Calculated properties

We ran r2SCAN on A15 V3Al and found that its volume is 13.7 Å³/atom.
When GST-124 in No. 119 is calculated with PET-OMat-S (machine-learned potential), the volume is 32.4 Å³/atom.
We ran PBEsol on InGa4YN6 in Cm and found that its volume is 13.0 Å³/atom.
In the lab, unstrained Li2Te (Fm-3m) shows a volume of 22.93 Å³/atom (diffraction). We ran PET-MAD-S 1.6 (machine-learned potential) on antifluorite dilithium telluride (under uniaxial strain of +1.5% in the [001] direction) and found that its volume is 23.0 Å³/atom.
When CdHgS2 in R3m is calculated with WC, the volume is 24.8 Å³/atom.
When Cd1 O4 Sn3 in No. 99 is calculated with optB88-vdW, the volume is 18.4 Å³/atom.
As measured, HfIr3 (Pm-3m) has a volume of 15.23 Å³/atom (diffraction). We ran PET-OMat-S (machine-learned potential) on L12 HfIr3 and found that its volume is 15.6 Å³/atom.
As measured, LaOCl (P4/nmm) has a volume of 19.46 Å³/atom (diffraction). We ran PBE on matlockite-type lanthanum oxide chloride and found that its volume is 19.8 Å³/atom.
When defect chalcopyrite mercury selenogallate in No. 82 is calculated with PET-OMat-S (machine-learned potential), the volume is 27.2 Å³/atom.
We ran PET-OMat-S (machine-learned potential) on Nb1 P2 V1 in No. 156 (pressurized to 6 GPa) and found that its volume is 17.5 Å³/atom.
When Zn3S2Se in P3m1 (P3m1 order with 17% unlike pairs) is calculated with PBEsol, the volume is 20.3 Å³/atom.
When SnHf3O8 in P3m1 (-1% biaxial strain in the (10-10) plane) is calculated with MACE-MPA-0+D3(BJ) (machine-learned potential), the volume is 29.3 Å³/atom.
We ran AM05 on CuPt-ordered Ga2PAs in R3m (+2% biaxial strain in the (0001) plane) and found that its volume is 22.5 Å³/atom.
When O6 Si2 Ti1 in No. 5 (biaxial ε∥ = +1%, (100) plane) is calculated with rigid-ion Morse (force field), the volume is 14.6 Å³/atom.
Experiment gives NiO (Fm-3m) a volume of 9.11 Å³/atom (diffraction). When NiO in Fm-3m is calculated with SCAN (remark: doubtful), the volume is 8.7 Å³/atom.
When SiO2 (P6222) is measured, the volume is 13.23 Å³/atom (diffraction). When silicon(IV) oxide in No. 180 is calculated with PET-OMat-S (machine-learned potential), the volume is 14.0 Å³/atom.